First-principles data

Sn2TeSe6 (space group C2/m), 2D form, 2-layer stack by r²SCAN+D3(BJ) -> electron affinity 5.10 eV
(001) GeSiO4 surface (space group P-42_1m), slab thickness = 16.7 Å by r²SCAN+D3(BJ) -> ionization energy 6.63 eV
Cu3Ag2Al4 (space group Imm2) by r2SCAN -> volume 14.3 Å³/atom
WRhPt3Ni (space group Cmcm) by r2SCAN -> energy of formation -0.15 eV/atom
KTaO3 (space group Cmmm), neutral K vacancy, 30-atom cell by HSE06 -> theoretical widest gap near the Fermi level 3.621 eV, theoretical gap between filled and empty levels 0.000 eV; vs measured: undoped KTaO3 (perovskite, Pm-3m): band gap 3.6 eV
Ni5Cu7 (space group C2/m), Ag substituting for Ni (next to 10 Cu and 2 Ni), 1 in 15 by r2SCAN -> substitution energy 0.46 eV
V2WSi6 (space group C222), neutral antisite vanadium on the silicon sublattice (10-fold site), 36-atom simulation cell, with respect to the elemental phases by PET-OMat-S (machine-learned potential) -> defect formation energy 1.19 eV
Mn6InGa3Al2 (space group Cm) by MACE-MPA-0 (machine-learned potential) (remark: doubtful: it relaxed to a cell whose proportions differ from the given one's by over 8%) -> shear modulus (Hill average) 54.66 GPa, Young's modulus (Hill average) 142.7 GPa, highest zone-centre vibration of the computed cell 291.9 cm⁻¹, energy of mixing from Mn3Ga2Al and Mn3In2Al in the Cmmm structure 18.47 meV/atom, Poisson's ratio (Hill average) 0.305, longitudinal speed of sound in a polycrystal 5.321 km/s
M-type hexaferrite SrFe12O19, neutral iron vacancy defect (site 1 of 5), supercell size: 64 atoms by BLYP -> density of states within about 0.4 eV of the Fermi level 0.954 states/eV per atom, spin polarisation near the Fermi level -47.50 %, net spin moment of the cell 43.27 μB, largest spin moment on one atom 3.428 μB
(100) Pb2SnSSe2 surface (space group Imm2), slab thickness = 6.3 Å by SCAN -> electron affinity 4.26 eV
MgAu2Ga (space group P63/mmc) by r²SCAN+SOC -> density of states within about 0.2 eV of the Fermi level 0.207 states/eV per atom
(10-10) ScIn2N3 surface (space group P-3m1), slab thickness = 11.3 Å by MACE-MPA-0 (machine-learned potential) -> surface energy 1.56 J/m2
Sr2CrNbO6 (space group C2/m), neutral O vacancy (5-fold site), 30-atom cell by r²SCANh (remark: not the ground state) -> theoretical widest gap near the Fermi level 0.606 eV, theoretical gap between filled and empty levels 0.606 eV, net spin moment of the cell 9 μB, largest spin moment on one atom 2.916 μB; vs measured: undoped Sr2CrNbO6 (Fm-3m): band gap 2.36 eV (diffuse reflectance)
(100) Cs2RbNbOF5 surface (space group I4mm), slab thickness = 13.3 Å by r2SCAN -> surface energy 0.28 J/m2
InAl5As6 (space group C2), neutral antisite arsenic on the indium sublattice, supercell size: 48 atoms by M06-SX -> theoretical widest gap near the Fermi level 1.084 eV, theoretical gap between filled and empty levels 1.084 eV
(010) Ag2SiSeTe2 surface (space group Cmc2_1), slab thickness = 7.4 Å by r2SCAN -> surface energy 0.14 J/m2
Zr6Co4AgAu (space group I4/mmm) by EAM (force field) -> transverse speed of sound in a polycrystal 2.128 km/s, elastic Debye temperature 273.9 K
La2Pd3AgP4 (space group P-4m2) by r2SCAN -> density of states within about 0.4 eV of the Fermi level 0.314 states/eV per atom
Hg2Zn3Se5 (space group Cm) by r²SCAN+rVV10 -> theoretical gap between filled and empty levels 0.200 eV
Y5CN4 (space group R-3m), neutral C interstitial, 30-atom cell by HSE06 -> density of states within about 0.4 eV of the Fermi level 0.088 states/eV per atom
K2B2S7 (space group P-1), barium atom occupying a potassium lattice site, on 1 of 8 sublattice sites by r²SCAN+D4 (remark: doubtful: it includes the strain energy of another functional's geometry) -> substitution energy -1.14 eV
Sr2NiCu3Si2 (space group P3m1) by PBEsol -> density of states within about 0.2 eV of the Fermi level 0.402 states/eV per atom, shear modulus (Hill average) 36.11 GPa, Young's modulus (Hill average) 93.09 GPa, elastic constant C11 182.2 GPa, elastic constant C12 63.91 GPa, elastic constant C13 23.38 GPa
Zr2MgTi5Ru4 (space group I4mm), short dopant–dopant distance by PET-OMat-S (machine-learned potential) -> interaction energy of the pair (negative for attraction) 0.377 eV
(110) Sc6Se5 surface (space group C2/m), slab thickness = 10.8 Å by r2SCAN -> mean distance to the nearest neighbour 2.623 Å, distance between the film's outermost nuclei 9.494 Å, shortest distance between two atoms 2.537 Å
zinc-blende SiGe, nickel atom occupying a silicon lattice site, on 1 of 27 sublattice sites by SevenNet-0 (machine-learned potential) -> substitution energy 0.40 eV
Rb2KAt3 (space group P-3m1), neutral potassium vacancy defect, 24-atom simulation cell, with respect to the elemental phases by LDA (remark: doubtful: it includes the strain energy of another functional's geometry) -> defect formation energy 4.18 eV
Pd12Zn3Bi (space group P4/mmm), magnesium atom occupying a zinc lattice site (site 2 of 2), on 1 of 6 sublattice sites by PBEsol -> substitution energy -0.63 eV
WPd5Pt3 (space group Imm2) by rSCAN -> theoretical band gap 0.00 eV
Ti5Mo3N4 (space group Pmm2), neutral titanium vacancy defect (site 2 of 5), 24-atom simulation cell, with respect to the elemental phases by r²SCAN+SOC (remark: doubtful: it includes the strain energy of another functional's geometry) -> defect formation energy 3.44 eV
PdAg4Zn5 (space group P4/mmm) by mBEEF (remark: doubtful: it includes the strain energy of another functional's geometry) -> energy of formation -0.15 eV/atom
SrNiGe2 (space group P2/m), neutral antisite nickel on the germanium sublattice (site 2 of 3), 32-atom simulation cell, with respect to the elemental phases by AM05 (remark: doubtful: it includes the strain energy of another functional's geometry) -> defect formation energy 1.14 eV
LaYO3 (space group P-6m2), Zr substituting for La, 1 in 6 by PET-MAD-S 1.6 (machine-learned potential) -> substitution energy 0.37 eV